Calculated properties

[MACE-MPA-0 (machine-learned potential)] D023 HfAl₃: volume = 16.9 Å³/atom
[PBE] AuCuSn₈ in C222: volume = 25.5 Å³/atom
[PET-OMat-S+D3(BJ) (machine-learned potential)] ZrPI in P3m1: volume = 26.7 Å³/atom
[EAM (force field)] Fe₂CoNi in P4/mmm (remark: doubtful: it relaxed to a cell whose proportions differ from the given one's by over 8%): volume = 11.5 Å³/atom
[PBE+D3(BJ)] Zr₃TiSe₈ in Pmm2: volume = 24.8 Å³/atom
[r2SCAN] HfWN2 in P-6: volume = 11.5 Å³/atom
[PBEsol] RbCuTiPN in Pmm2: volume = 19.9 Å³/atom
[SevenNet-0 (machine-learned potential)] MnFePtNi₉ in Amm2: volume = 11.4 Å³/atom
[PBEsol] In₂B₃N₅ in Imm2: volume = 8.9 Å³/atom
[LDA] rock salt TiN in Fm-3m: volume = 9.1 Å³/atom; vs expt.: volume 9.51 Å³/atom (diffraction)
[PET-OMat-S (machine-learned potential)] NbTa2VSe8 in P-1 (remark: not the ground state): volume = 22.2 Å³/atom
[PBEsol] GeSiO4 in C2: volume = 16.6 Å³/atom